Computed values

In₂GaSb₃ in I4̄m2 / DFT (LDA) / E_f -0.10 eV/atom
In₂B₃N₄P in R3m / DFT (LDA) (remark: doubtful: it includes the strain energy of another functional's geometry) / E_f -0.43 eV/atom
Li₄CaSe₂I₂ in P4/mmm / DFT-PBEsol / E_f -1.36 eV/atom
Ta₆BSi₂ in P6̄2m / DFT-PBE / E_f -0.45 eV/atom
ZrVSi₂ in Pmmm / DFT-PBE / E_f -0.34 eV/atom
ordered InSe₀.₇₅S₀.₂₅ in P3m1, P3m1 chemical order, 0% hetero-pairs / optB88-vdW / E_f -0.58 eV/atom
YTaO4 in P21/c / SevenNet-l3i5 (machine-learned potential) / E_f -3.19 eV/atom [measured: YTaO4 (M' monoclinic, P2/c): formation enthalpy -2067 kJ/mol (powder, 298 K, oxide melt solution calorimetry with literature oxide enthalpies)]
Ta₅Fe₄P₄ in I4/m / DFT-PBE / E_f -0.73 eV/atom